Crystal, Space group, System, Method, Volume [Å³ per atom], measured
orthorhombic Al₇Ir, "Pmmm, No. 47", -, hybrid DFT (HSE06), 15, -
cubic AuCs₂Cl, "Fm3̄m, No. 225", -, DFT (r2SCAN), 38, -
tetragonal Sr₄GeS₅, "I4, No. 79", pressure: 2 GPa, MACE-MPA-0 (machine-learned potential), 26, -
orthorhombic NbScO₄, "Cmc2₁, No. 36", "(001) biaxial strain, ε = +1.6%", DFT-PBEsol, 13, -
hexagonal InYCu, "P6₃/mmc, No. 194", -, DFT (LDA), 20, -
orthorhombic Ga₂InAlAs₃Sb, "Amm2, No. 38", -, r2SCAN+SOC, 26, -
rhombohedral ordered Zn₀.₂Cd₀.₈Se, "R3m, No. 160", -, DFT-PBEsol, 27, -
monoclinic SnPb₂MgTe₄, "C2/m, No. 12", pressure: 3 GPa, optB88-vdW, 31, -
rhombohedral ZnNi₃CuHf, "R3m, No. 160", -, DFT-PBEsol, 13, -
tetragonal YSi₂TaSe₈, "I4̄m2, No. 119", -, MS0, 25, -
triclinic BiPb₂Zn₂AsSb₂, "P1, No. 1", -, vdW-DF-C09, 32, -
rhombohedral Zn₂Hg₂S₃Se, "R3m, No. 160", -, DFT (LDA), 23, -
MgCdHg2S4, I-42m, -, DFT-PBEsol, 25, -
Hg4CdSe2Te3, Imm2, -0.5% biaxial strain in the (010) plane, DFT-PBEsol, 32, -
Al3P2Bi, P-4m2, -, DFT-PBEsol, 24, -
tetragonal Nb₄Zr₃HfN₄, "I4mm, No. 107", -, DFT (r2SCAN), 14, -
Ga2Al2As3Sb, C2, -1% biaxial strain in the (001) plane, r2SCAN+rVV10, 24, -
orthorhombic RhAlMo₂, "Cmmm, No. 65", -, DFT (LDA), 14, -
orthorhombic PtRhMo₂, "Pmmm, No. 47", -, DFT-PBEsol, 15, -
monoclinic AlIn₂SbAs₂, "Cm, No. 8", -, DFT (r2SCAN), 28, -
CdHg5Te6, P3m1, +1.6% uniaxial strain along [0001], Stillinger-Weber (force field), 34, -
triclinic BiInRb₂Br₅Cl, "P1, No. 1", -, hybrid DFT (HSE06), 40, -
tetragonal EuLaPo₂, "P4/mmm, No. 123", -, TM, 35, -
MnP-type WP, -, "(001) biaxial strain, ε = +3%", hybrid DFT (HSE06), 15, unstrained WP (Pnma): volume 14.39 Å³/atom (diffraction)
orthorhombic ZrAl₂O₅, "Cmcm, No. 63", "(001) biaxial strain, ε = +1%", MACE-MPA-0 (machine-learned potential), 12, -
rhombohedral SnPb₃MgTe₅, "R3m, No. 160", -, mBEEF, 32, -
Cs2CaH2F2, I4/mmm, -, PET-MAD-S 1.6+D3(BJ) (machine-learned potential), 22, -
rhombohedral Rh₃Y₂Ge, "R3̄m, No. 166", -, DFT (r2SCAN), 18, -
tetragonal TiSiC₂, "P4̄m2, No. 115", pressure: 3 GPa, PET-OMat-S (machine-learned potential), 12, -
rhombohedral AlB₆N₄P₃, "R3m, No. 160", "(0001) biaxial strain, ε = +3%", hybrid DFT (HSE06), 9, -
RhZn2Al, I-4m2, -, r2SCAN+SOC, 14, -
hexagonal BeRbSb, "P6̄m2, No. 187", -, DFT (r2SCAN), 30, -